Ir2GeSi2 (space group I4/mmm)
functional: MACE-MPA-0 (machine-learned potential)
volume per atom: 15.9 Å3/atom

tetragonal CaTiO3 (space group I4/mcm), +2.4% biaxial strain in the (001) plane
functional: GGA-PBE
calculated band gap: 2.11 eV
observed: unstrained CaTiO3 (Pnma): band gap 3.4 eV

Pd2InSb (space group Pmma, No. 51), +1% biaxial strain in the (010) plane
functional: GGA-PBE
calculated band gap: 0.00 eV

Au3Pd2Cu2Al2 (space group P3m1, No. 156), +0.75% uniaxial strain along [0001]
functional: SevenNet-0 (machine-learned potential)
elastic strain energy: 0.220 meV/atom
uniaxial stress σ (positive in tension): 0.617 GPa

RuCo3Si8 (space group R-3m, No. 166), +2.4% biaxial strain in the (0001) plane
functional: r²SCAN
calculated band gap: 0.00 eV

BaCdSnH2 (space group P3m1, No. 156)
functional: GGA-PBEsol
DOS within ~0.2 eV of E_F: 0.036 states/eV per atom

SnSi3C4 (space group P-43m, No. 215)
functional: r²SCAN
C44: 202.9 GPa
Hill-averaged Poisson ratio: 0.186
calculated Vickers hardness (empirical relation): 24.12 GPa
polycrystalline longitudinal sound velocity: 9.594 km s⁻¹
polycrystalline shear wave velocity: 5.960 km s⁻¹
Debye characteristic temperature from elastic data: 864.4 K

TaO2 (space group Pa-3, No. 205), on the lattice of RuO2
functional: rVV10
calculated band gap: 0.00 eV
observed: TaO2 (P42/mnm): band gap 0.3 eV (film, spectroscopic ellipsometry)

PbZrO3 (space group Amm2, No. 38)
functional: GLLB-SC
electron band mass: 0.40 m_0

LiSbSe2 (space group I41/amd), +1.5% biaxial strain in the (100) plane, other dimensions held
functional: r²SCAN
elastic strain energy: 3.464 meV/atom
average in-plane stress (tensile positive): 1.610 GPa

Ti2SnO6 (space group C222, No. 21)
functional: GGA-PBE
remark: doubtful
electron band mass: 1.65 m_0

Cs2Pb2Cl3Br3 (space group P-4m2)
functional: HSE03
calculated band gap: 2.19 eV
observed: CsPbBr1.5Cl1.5 (alloy, Pnma): band gap 2.6 eV (diffuse reflectance)

SbInNi2O6 (space group R3, No. 146)
functional: PBE+D2
net magnetization: 0.00 μ_B/atom

Hf2N (space group P42/mnm, No. 136), +2% biaxial strain in the (001) plane
functional: GGA-PBE
DOS within ~0.2 eV of E_F: 0.412 states/eV per atom

Nb2CN (space group P-3m1), +2% biaxial strain in the (0001) plane
functional: PET-OMat-S (machine-learned potential)
elastic strain energy: 15.15 meV/atom
average in-plane stress (tensile positive): 10.38 GPa

CsPbI3 (space group Pnma)
functional: DFT-LDA
volume per atom: 41.2 Å3/atom
observed: volume 44.51 Å³/atom (295 K, diffraction)